Calculated properties

DD-r2SCANH run on ordered Sc0.25Ga0.25Al0.5N (P-42m), under uniaxial strain of -4.5% in the [001] direction finished: calculated bandgap = 4.80 eV
DFT-LDA run on HfSiO4 (I41/amd) finished: calculated bandgap = 5.37 eV; vs expt.: HfSiO4 (amorphous): band gap 6.0 eV
r²SCAN run on NbAu5 (Cmmm) finished: calculated bandgap = 0.00 eV
HSE run on ordered Sn0.125Si0.875 (Cm), biaxial ε∥ = +1.6%, (001) plane finished: calculated bandgap = 0.77 eV
GGA-PBEsol run on α-Zr2N2S, under uniaxial strain of -1.6% in the [0001] direction finished: calculated bandgap = 0.54 eV; vs expt.: Zr2N2S (P63/mmc): optical gap 2.9 eV (film, nanostructure, 99 nm, ellipsometry)
DSH run on BaZn2O3 (Immm) finished: calculated bandgap = 4.07 eV
r²SCAN run on ordered Zr1.5Ti0.5N (Amm2) finished: calculated bandgap = 0.00 eV
WC run on wurtzite-derived Mg2PN3 finished: calculated bandgap = 3.66 eV; vs expt.: band gap 5.3 eV (powder, N K-edge X-ray emission and absorption spectroscopy)
BEEF-vdW run on NaGaAs (C2/m), -3% (001) biaxial strain, out-of-plane dimension fixed finished: calculated bandgap = 0.34 eV
SCAN+rVV10 run on InGa5As6 (P31m) finished: calculated bandgap = 0.48 eV
r²SCAN run on BaMgAl3 (I-4m2), lattice fixed to that of BaMgGa3 finished: calculated bandgap = 0.00 eV
HLE17 run on LuTiNO2 (I212121), lattice fixed to that of LaTiNO2 finished: calculated bandgap = 1.56 eV